Formula & Symmetry & Case & Method & Remark & Result & measured \\
\hline
hexagonal RuPdSi & P-62m, no. 189 & (0001) in-plane biaxial strain of +2%, no out-of-plane cell relaxation & MACE-MPA-0 (machine-learned potential) & - & energy difference ΔE with respect to the unstrained lattice 15.27 meV atom⁻¹; average in-plane stress (tensile positive) 8.294 GPa & - \\
monoclinic Sn4Au2NiCo & C2/m, no. 12 & (001) in-plane biaxial strain of -4.5%, no out-of-plane cell relaxation & WC & - & calculated E_gap 0.00 eV & - \\
marcasite-type RuSb2 & Pnnm, no. 58 & -2.4% (001) biaxial strain & vdW-DF-C09 & - & lowest q = 0 optical phonon frequency ν_opt (minus sign if imaginary) 90.38 cm^-1 & - \\
β-Co & - & - & DFT (LDA) & - & Debye temperature derived from elastic moduli 568.5 K & Debye temperature 410 K (cubic) \\
rocksalt GeS & Fm-3m, no. 225 & - & DFT-PBEsol & - & a-axis lattice constant 5.336 Å; ρ 4.576 g cm⁻³; average nearest-neighbor distance 2.668 Å; minimum distance from Ge to its nearest neighbors 2.668 Å; maximum first-shell bond length around germanium 2.668 Å & GeS (amorphous): density 3.31 g/cm³ (red-brown form, specific gravity) \\
orthorhombic W3TaSi8 & Immm, no. 71 & - & DFT (r2SCAN) & - & enthalpy of formation -0.31 eV per atom & - \\
Al2B4N5Sb & Cm & - & DFT (r2SCAN) & doubtful: it includes the strain energy of another functional's geometry & enthalpy of formation -0.74 eV per atom & - \\
tetragonal ZnCd2Te3 & I-4m2, no. 119 & - & PBE0 & - & calculated E_gap 2.14 eV & - \\
HgZn3Se2Te2 & Pm & - & hybrid DFT (HSE06) & - & calculated E_gap 1.08 eV & - \\
trigonal Re2Sn2S7Se & P3m1, no. 156 & - & vdW-DF-C09 & - & average DOS within approximately ±0.4 eV of the Fermi level 0.351 states/eV per atom & - \\
ZnSc2S2Se2 & Cmm2 & - & DFT (r2SCAN) & doubtful: it includes the strain energy of another functional's geometry & enthalpy of formation -1.50 eV per atom & - \\
monoclinic VMo3Se4Te4 & Cm, no. 8 & - & r2SCAN+rVV10 & - & a-axis lattice constant 27.63 Å; b-axis lattice constant 3.434 Å; unit-cell parameter c 5.959 Å; ρ 6.983 g cm⁻³; average nearest-neighbor distance 2.581 Å; β angle of the conventional unit cell 101.5 deg & - \\
L12 Pt3Ag & Pm-3m & - & DFT-PBE & - & average DOS within approximately ±0.2 eV of the Fermi level 0.942 states/eV per atom & - \\
monoclinic ScGaIn4N6 & Cm, no. 8 & - & optB88-vdW & doubtful: it includes the strain energy of another functional's geometry & enthalpy of formation -0.39 eV per atom & - \\
trigonal Sc2Ge2Se5 & P-3m1, no. 164 & - & rVV10 & - & orientationally averaged effective hole mass (harmonic average) 0.741 m₀ & - \\
rhombohedral AlCuS2 & R-3m, no. 166 & - & DFT-PBEsol & without LO-TO splitting & top zone-centre optical mode 482 cm^-1 & AlCuS2 (I-42d): highest zone-centre phonon 446 cm⁻¹ (single crystal, 300 K, Raman scattering) \\
RuPtCo4Si6 & I-42m & - & DFT-PBEsol & - & cell volume per atom 13.1 A^3/atom & - \\
ScNbO4 & Cmmm & - & DFT-PBEsol & - & average electron effective mass 0.83 m₀ & - \\
α-quartz SiO2 & P3221 & -1% biaxial strain in the (0001) plane & DFT-PBE & - & strain along the (0001) plane normal 0.177 % & - \\
rhombohedral Zn3Mg2Se2Te3 & R3m, no. 160 & - & DFT-PBE & - & a-axis lattice constant 4.326 Å; unit-cell parameter c 53.02 Å; ρ 4.554 g cm⁻³; average nearest-neighbor distance 2.628 Å & - \\
Y2Sc2BN5 & I4/mmm & - & PET-MAD-S 1.6 (machine-learned potential) & - & enthalpy of formation -1.37 eV per atom & - \\
trigonal Mg3Sb2 & P-3m1, no. 164 & -1.5% (0001) biaxial strain & GW (G0W0 from PBEsol) & - & calculated lowest direct band-gap energy E_dir 1.899 eV & - \\
β-Si3N4 & - & P63/m before relaxation & PBE+D3(BJ) & - & calculated lowest direct band-gap energy E_dir 4.512 eV & Si3N4 (cubic spinel, Fd-3m): band gap 4.8 eV (powder, soft X-ray absorption and emission spectroscopy) \\
trigonal Bi2Mg2Yb & P-3m1, no. 164 & (0001) in-plane biaxial strain of +2.4%, no out-of-plane cell relaxation & SevenNet-0 (machine-learned potential) & without LO-TO splitting & top zone-centre optical mode 169 cm^-1 & - \\
hexagonal InS & P6_3/mmc, no. 194 & lattice fixed to that of InSe & PBE+D3(BJ) & - & average nearest-neighbor distance 2.579 Å; mean distance between the sulfur site and the 3 closest atoms 2.579 Å & - \\
trigonal AlGaInSb3 & P3m1, no. 156 & - & DFT (r2SCAN) & - & elastic stiffness coefficient c33 102.4 GPa; elastic stiffness coefficient c44 25.56 GPa; polycrystalline Poisson's ratio ν (Hill average) 0.261; empirically estimated Vickers hardness 4.383 GPa; vL (polycrystal) 4.172 km s⁻¹; polycrystalline transverse sound velocity 2.372 km s⁻¹ & - \\
Bi4S3Te3 & R3m & +2% uniaxial strain along [1-100] & PBE+D3(BJ) & - & a-axis lattice constant 4.246 Å; unit-cell parameter c 57.12 Å; ρ 7.437 g cm⁻³; average nearest-neighbor distance 2.955 Å; minimum distance from Te to its nearest neighbors 3.021 Å; maximum first-shell bond length around tellurium 3.043 Å & - \\
SrCaPt3O8 & R3m & -1.6% uniaxial strain along [11-20] & HSE06@PBE & doubtful: the k-points may have missed a band edge, or a crossing of bands & calculated E_gap 2.54 eV & - \\
tetragonal Mn6SiSnC2 & P4/mmm, no. 123 & - & rSCAN & doubtful: it includes the strain energy of another functional's geometry & enthalpy of formation 0.07 eV per atom & - \\
cubic AlN & F-43m, no. 216 & +1.6% (001) biaxial strain & DFT (r2SCAN) & - & static dielectric constant ε0 8.2 & AlN (F-43m): static permittivity 8.07 (film, from the ellipsometric dielectric function) \\
ReVSe4 & - & 2D slab & DFT-PBE & - & calculated lowest direct band-gap energy E_dir 1.075 eV & - \\
hexagonal ScBN2 & P-6m2, no. 187 & - & hybrid DFT (HSE06) & - & calculated E_gap 0.00 eV & - \\